DFT results

- (010)-oriented Rb<sub>2</sub>ZnAsH surface (space group P2<sub>1</sub>/m, #11), 8.4 Å film: r2SCAN meta-GGA ionization potential 2.45 eV
- defect chalcopyrite MnGa<sub>2</sub>Se<sub>4</sub>, Ag<sub>Mn</sub>, 1 in 5: HSE06 hybrid DFT calculated largest eigenvalue gap in the neighborhood of the Fermi level 1.947 eV, total magnetization of the cell 19 μB, maximum local spin moment 4.462 μB; vs lab value: MnGa2Se4 (I-4): optical gap = 2.5 eV (at 298 K, from a Tauc plot of absorption, on a single crystal)
- TiFe2Co5 (space group I4/mmm), (100) surface, 5.8 Å film: GGA-PBEsol (remark: doubtful) surface energy per unit area 2.65 J/m^2
- Ta<sub>2</sub>RuAl<sub>3</sub> (space group P6<sub>3</sub>/mmc, #194): r2SCAN meta-GGA average volume per atom 15.3 A^3/atom
- ScNbSi (space group I4/mmm, #139), neutral V<sub>Nb</sub>, 30-atom cell, from the pure elements: HSE06 hybrid DFT (remark: doubtful: it includes the strain energy of another functional's geometry) defect formation energy 2.07 eV
- Cd<sub>2</sub>Hg<sub>3</sub>Zn<sub>3</sub>S<sub>8</sub> (space group P-4, #81), Sb<sub>Cd</sub> (site 1 of 2), 1 in 4: r2SCAN meta-GGA cell length a 5.754 Å, c-axis length 11.48 Å, average distance from the dopant site to its 4 nearest neighbors 2.667 Å, relative change in volume per atom 2.407 %
- HfNb<sub>11</sub> (space group Cmmm, #65): r2SCAN meta-GGA average volume per atom 18.4 A^3/atom
- YAu<sub>2</sub>Al<sub>3</sub> (space group P6/mmm, #191), neutral Au<sub>i</sub>, 54-atom cell: HSE06 hybrid DFT (remark: doubtful) near-Fermi-level density of states (DOS, window half-width ≈ 0.4 eV) 0.224 states/eV per atom
- Pt<sub>2</sub>SSe<sub>2</sub>Te (space group Pm, #6), neutral V<sub>Se</sub> (site 4 of 4), 24-atom cell, from the pure elements: HSE06+D3(BJ) (remark: doubtful: it includes the strain energy of another functional's geometry) defect formation energy 2.78 eV
- Au<sub>5</sub>Cu (space group P-62m, #189): DFT-LDA near-Fermi-level density of states (DOS, window half-width ≈ 0.4 eV) 0.279 states/eV per atom
- Hf2Co2In, (100) film, about 7 Å thick (on the ordered crystal's own axes), with Ir for the outermost Co: r2SCAN meta-GGA workfunction 3.93 eV
- YPd<sub>3</sub>S<sub>4</sub> (space group Pm-3n, #223): GGA-PBEsol near-Fermi-level density of states (DOS, window half-width ≈ 0.4 eV) 0.292 states/eV per atom